Calculated properties

Compound; Symmetry; Case; experiment; Method; Remark; Result
TiAgNiGa; F-43m; -; -; r²SCAN; -; bulk modulus B 152 GPa
orthorhombic InZn₂Sb₂; Fmm2, no. 42; -; -; GGA-PBEsol; -; V/N 25 A^3/atom
orthorhombic ReWNb₂Se₈; Pmm2, no. 25; -; -; GGA-PBEsol; doubtful: it includes the strain energy of another functional's geometry; E_form -0.6 eV atom⁻¹
CdZn2HgTe4; I-4; -; -; HSE; -; computed bandgap energy 1.3 eV
tetragonal AlZn₂Co₃; I4/mmm, no. 139; -; -; PET-OMat-S (machine-learned potential); -; bulk modulus B 162 GPa
triclinic C₅H₁₃N₃O₃; P1̄, no. 2; +1% biaxial strain in the (001) plane; unstrained C5H13N3O3 (P-1): volume 9.02 Å³/atom (120 K, diffraction); PET-OMat-S+D3(BJ) (machine-learned potential); -; V/N 9 A^3/atom
rhombohedral InKO₂; R3̄m, no. 166; -; -; LDA; -; V/N 16 A^3/atom
tetragonal RhTa₄; I4/m, no. 87; -; -; MACE-MPA-0 (machine-learned potential); -; V/N 17 A^3/atom
trigonal Al₆ScBAs₈; P3m1, no. 156; -; -; HISS+SOC; -; computed bandgap energy 1.0 eV
hexagonal AlGaRh₂V₂; P6̄m2, no. 187; -; -; LAK; -; D(E) averaged from about 0.2 eV below to about 0.2 eV above EF 0.483 states/eV per atom
pyrochlore scandium disilicate; Fd3̄m, no. 227; +4.5% shear strain between [001] and [110]; -; GGA-PBEsol; -; "energy relative to the unstrained structure 8.172 meV/atom; shear stress component 6.372 GPa"
orthorhombic AlGaPAs; Pmm2, no. 25; -; -; LDA; without LO-TO splitting; highest-frequency Γ mode without LO–TO splitting 429 cm-1
orthorhombic TaAl₂C₂; Immm, no. 71; at 1.5 GPa; -; r2SCAN-L; -; V/N 12 A^3/atom
InAg2SnBi; C2/m; -; -; MACE-MPA-0 (machine-learned potential); without LO-TO splitting; highest-frequency Γ mode without LO–TO splitting 135 cm-1
trigonal Ge₅Si₁₀C; P3m1, no. 156; -1% biaxial strain in the (0001) plane; -; r²SCAN; -; perpendicular strain ε⊥ along the (0001) normal 0.304 %
monoclinic Rb₃SiTe₃; C2/m, no. 12; -; -; r²SCAN; without LO-TO splitting; highest-frequency Γ mode without LO–TO splitting 428 cm-1
C22H24S2; P-1; at 2 GPa; -; GW (G0W0 from r2SCAN); -; computed bandgap energy 4.2 eV
orthorhombic NiIrSr; Imma, no. 74; +0.8% uniaxial strain along [100]; -; HSE12s+SOC; -; D(E) averaged from about 0.2 eV below to about 0.2 eV above EF 0.461 states/eV per atom
tetragonal LuMg₄La₃; P4/mmm, no. 123; +1.5% biaxial strain in the (001) plane; -; r²SCAN; -; "unit-cell edge length a 3.943 Å; lattice parameter c 15.56 Å; ρ 4.728 g cm⁻³; mean distance to the closest neighbouring atom 3.373 Å; smallest first-neighbour distance of lanthanum 3.433 Å; longest center-to-vertex distance in the La coordination polyhedron 4.014 Å"
trigonal MnBa₃Sb₂O₆; P3̄m1, no. 164; at 9 GPa; -; HSE; -; net magnetic moment μ 0.4 μ_B/atom
Al3BiTe2; I4/mmm; -; -; vdW-DF3-opt1; -; E_form -0.1 eV atom⁻¹
La3CuHfS7; P63; -; -; PET-OMat-S (machine-learned potential); doubtful: it relaxed to a cell whose proportions differ from the given one's by over 8%; E_form -1.8 eV atom⁻¹
monoclinic GaNaCl₃Br; Cm, no. 8; -3.6% uniaxial strain along [010]; -; GW (G0W0 from HSE06); -; computed minimum direct energy gap 7.192 eV
rhombohedral V₃TaO₈; R3̄, no. 148; on the lattice of TaIr3O8; -; GGA-PBEsol; -; "D(E) averaged from about 0.4 eV below to about 0.4 eV above EF 0.612 states/eV per atom; spin polarisation near the Fermi level 99.06 %; arithmetic mean of the Voigt and Reuss shear moduli 82.07 GPa; Hill Young's modulus EH 218.2 GPa; elastic tensor component C11 344.9 GPa; elastic tensor component C12 145.4 GPa"
Cr2B; Fddd; +3.6% biaxial strain in the (001) plane; -; SevenNet-l3i5 (machine-learned potential); -; "energy relative to the unstrained structure 37.71 meV/atom; mean biaxial stress (tension positive) 16.81 GPa"
orthorhombic Au₅PtMnFe; Pmm2, no. 25; -; -; SevenNet-0 (machine-learned potential); doubtful: it relaxed to a cell whose proportions differ from the given one's by over 8%; E_form 0.0 eV atom⁻¹
ZrPd2In; P4/mmm; -; -; MACE-MPA-0 (machine-learned potential); -; bulk modulus B 77 GPa
tetragonal GaCu₂AuS₄; I4̄2m, no. 121; +1% biaxial strain in the (001) plane; -; PBEsol+DMFT; -; "maximum dynamically screened moment of a d shell in the paramagnetic state 0.019 μB; largest instantaneous d-electron local moment 0.417 μB; mass enhancement factor 1.007"
Sc5Co; C2/m; +1% biaxial strain in the (001) plane; -; GGA-PBEsol; -; V/N 21 A^3/atom
tetragonal AgRaSF; P4/nmm, no. 129; -; -; HSE; -; "unit-cell edge length a 4.340 Å; lattice parameter c 9.549 Å; ρ 7.109 g cm⁻³; mean distance to the closest neighbouring atom 2.703 Å; smallest first-neighbour distance of fluorine 2.714 Å; longest center-to-vertex distance in the F coordination polyhedron 3.069 Å"
rhombohedral MoTi₃Si₄C₈; R3m, no. 160; at 6 GPa; -; LAK; -; D(E) averaged from about 0.4 eV below to about 0.4 eV above EF 0.207 states/eV per atom
rhombohedral Pb₂ScNaO₆; R3, no. 146; -; -; DD-r2SCANH; -; computed bandgap energy 2.2 eV